First-principles data

| Compound | Space group | Case | measured | Theory | Remark | Result |
|---|---|---|---|---|---|---|
| CeIr | P63/mmc | - | - | HISS | - | electronic density of states near the Fermi level (within about 0.2 eV) 0.701 states/eV per atom; average Fermi velocity 4.152 10⁵ m/s |
| Pt5AgSi | No. 123 | - | - | HSE06 | - | electronic density of states near the Fermi level (within about 0.2 eV) 0.606 states/eV per atom |
| CaLa2AlO | No. 123 | - | - | HSE06 | - | calculated band gap 0.00 eV |
| Mg4Zn2Te3S3 | P1 | - | - | PBEsol | - | ΔE_f -0.90 eV atom⁻¹ |
| KNaCdS2 | No. 13 | fixed KAgCdS2 cell | - | PBEsol | - | calculated band gap 1.45 eV |
| NaCaLaF6 | No. 143 | - | - | r2SCAN | without LO-TO splitting | highest optical phonon frequency at Γ 407 cm⁻¹ |
| CN | Pnnm | - | a = 3.935 Å (single crystal, synchrotron single-crystal XRD, on the paper's own axes) | r2SCAN | - | lattice parameter a 3.933 Å; unit-cell parameter b 5.292 Å; unit-cell parameter c 2.363 Å; mass per unit volume 3.513 g/cm³; ⟨d_NN⟩ 1.426 Å; mean separation ⟨d⟩ between carbon and its 4 closest neighbors 1.481 Å |
| Y2O2Te | No. 139 | under biaxial strain of +1.6% in the (110) plane | - | B3PW91 | - | calculated smallest direct gap 3.442 eV |
| In2Ge2ScGaS6 | C2 | - | - | r2SCAN | - | lowest optical-branch frequency at the BZ center (negative for an imaginary mode) -141.6 cm⁻¹ |
| V2S3 | No. 167 | at p = 4 GPa | - | N12 | - | electronic density of states near the Fermi level (within about 0.2 eV) 0.455 states/eV per atom |
| Mg6AgSn | P4/mmm | - | - | HSE06 | - | lowest optical-branch frequency at the BZ center (negative for an imaginary mode) 63.52 cm⁻¹ |
| ZnGaAlSe3Te | P1 | - | - | PBEsol | without LO-TO splitting | highest optical phonon frequency at Γ 354 cm⁻¹ |